DFT results

In experiments on HgIn2Te4 (I-4), the volume is 33.81 Å³/atom (diffraction). With B3LYP, we obtain for defect chalcopyrite HgIn2Te4 an atomic volume of 39.1 Å^3/atom.

When AgTaO3 (R3c) is measured, the volume is 12.10 Å³/atom (diffraction). With revTPSS, we obtain for AgTaO3 (R3c) an atomic volume of 12.1 Å^3/atom.

Experimentally, InTe (Fm-3m) has a volume of 29.22 Å³/atom (diffraction). Calculations on rock-salt indium(II) telluride with MS2 yield an atomic volume of 29.2 Å^3/atom.

In experiments on BeAlSiO4(OH) (P21/c), the volume is 8.67 Å³/atom (diffraction). With HSE, we obtain for BeAlSiO4(OH) (P21/c) an atomic volume of 8.7 Å^3/atom.

With revPBE+D3, we obtain for FeGe2 (I4/mcm) an atomic volume of 13.7 Å^3/atom.

Measurements on PbTiO3 (P4mm) find a volume of 12.63 Å³/atom (diffraction). Calculations on tetragonal lead(II) titanate (P4mm) with MS2 yield an atomic volume of 12.8 Å^3/atom.

Experimentally, PrAlO3 (R-3c) has a volume of 10.78 Å³/atom (diffraction). With revPBE, we obtain for rhombohedral praseodymium orthoaluminate an atomic volume of 11.2 Å^3/atom.

With BLYP, we obtain for Ba2GaSe4 (P21/c) an atomic volume of 34.0 Å^3/atom.

In experiments on BiSBr (Pnma), the volume is 26.00 Å³/atom (diffraction). Calculations on demicheleite-(Br) (bismuth thiobromide) (Pnma) with optB88-vdW yield an atomic volume of 28.0 Å^3/atom.

As measured, YbAs (Fm-3m) has a volume of 23.12 Å³/atom (diffraction). Calculations on B1 ytterbium monoarsenide with revTPSS yield an atomic volume of 23.4 Å^3/atom.

In experiments on NiB (Cmcm), the volume is 8.02 Å³/atom (diffraction). Calculations on CrB-type nickel monoboride with rev-vdW-DF2 yield an atomic volume of 8.0 Å^3/atom.

With GGA-PBE, we obtain for NiPS3 (C2/m) an atomic volume of 21.5 Å^3/atom.